First-principles data

formula  symmetry  method  result  experiment
Rb3CaIO6  R-3c, No. 167  HSE06 hybrid DFT  calculated minimum direct band gap 4.06 eV  -
SrMgTe2  R-3m  r2SCAN meta-GGA  calculated minimum direct band gap 2.75 eV  -
BSF  P3c1  HSE06 hybrid DFT  calculated minimum direct band gap 5.48 eV  -
In3TaTe4  I-43m, No. 217  r2SCAN meta-GGA  calculated minimum direct band gap 1.41 eV; calculated energy gap including spin-orbit interaction 1.39 eV  -
Cs3AsSe4  Pnma, No. 62  HSE06+D3  calculated minimum direct band gap 2.55 eV; calculated energy gap including spin-orbit interaction 2.52 eV; calculated density 4.53 g/cm3; ΔE vs. competing phases -42 meV per atom  -
dibarium germanate  Pnma, No. 62  HSE06 hybrid DFT  calculated minimum direct band gap 5.94 eV; calculated energy gap including spin-orbit interaction 5.93 eV  -
LiSiB  P63mc, No. 186  HSE06 hybrid DFT  calculated minimum direct band gap 2.03 eV  -
Sr3Po2Br2  R-3m, No. 166  HSE06 hybrid DFT  calculated minimum direct band gap 2.90 eV  -
boron nitride  P-62c, No. 190  r2SCAN+D4  calculated minimum direct band gap 4.62 eV  BN (hexagonal (h-BN), P63/mmc): smallest direct gap 6.4 eV (film, 300 K, photocurrent spectroscopy)
Sr5Ir2O9  P321  HSE06 hybrid DFT  calculated minimum direct band gap 1.47 eV  -
Na5Li(C2O4)3  P1, No. 1  HSE06 hybrid DFT  calculated minimum direct band gap 5.07 eV  -
CuTaO3  R-3, No. 148  HSE06 hybrid DFT  calculated minimum direct band gap 3.25 eV; calculated energy gap including spin-orbit interaction 3.21 eV; calculated density 8.03 g/cm3; ΔE vs. competing phases 118 meV per atom  CuTaO3 (R-3c): band gap 2.23 eV (powder, diffuse reflectance)
LaAuO2  R-3m, No. 166  HSE06 hybrid DFT  calculated minimum direct band gap 3.83 eV; calculated energy gap including spin-orbit interaction 3.45 eV  -
LaZn3AlTi3O12  R-3, No. 148  HSE06 hybrid DFT  calculated minimum direct band gap 3.77 eV  -
BaAc4P4S  I4/m, No. 87  HSE06 hybrid DFT  calculated minimum direct band gap 1.04 eV; calculated energy gap including spin-orbit interaction 0.78 eV  -
spinel Ge2SiN4  -  HSE06 hybrid DFT  calculated minimum direct band gap 3.00 eV; calculated energy gap including spin-orbit interaction 2.99 eV  -